DFT results

Compound, Symmetry, System, Method, Result, experiment
CuGaO2, R-3m, on the lattice of CuInO2, PET-MAD-S 1.6 (machine-learned potential), c11 56.13 GPa; c12 52.49 GPa; c13 25.20 GPa; c33 266.0 GPa; c44 37.53 GPa, -
cubic indium nitride, -, -, rSCAN, average volume per atom 16 Å3/atom, InN (P63mc): volume = 15.39 Å³/atom (diffraction)
Zr2CN, "Pmmm, orthorhombic", -, DFT-PBE, N(E) within ~0.4 eV of E_F 0.221 states/eV per atom, -
ordered Hg0.25Zn0.75Te, "Amm2, orthorhombic", -2% strain applied along the [010] axis, DFT (LDA), calculated minimum direct band gap 0.730 eV, -
Al4Ba, "I4/mmm, tetragonal", -, DFT (r2SCAN), lattice parameter a 4.567 Å; c lattice constant 11.31 Å; D_calc 3.455 g cm⁻³; ⟨d_NN⟩ 2.868 Å; shortest Ba–neighbor distance in the first coordination shell 3.500 Å; longest Ba–X distance (X = first-shell neighbor) 3.634 Å, "a = 4.53 Å (tetragonal), density = 3.54 g/cm³ (X-ray density)"
Fe2AlB2, Cmmm, -1% biaxial strain in the (100) plane, SevenNet-l3i5 (machine-learned potential), average volume per atom 9 Å3/atom, unstrained Fe2AlB2 (Cmmm): volume = 9.28 Å³/atom (diffraction)
Rb, I41/amd, -, SevenNet-l3i5 (machine-learned potential), average volume per atom 115 Å3/atom, "Rb (Im-3m): volume = 88.37 Å³/atom (77 K, diffraction)"
rock-salt SrSe, Fm-3m, -, DFT-PBEsol, hole effective mass m_h* harmonically averaged over directions 0.401 m_e, -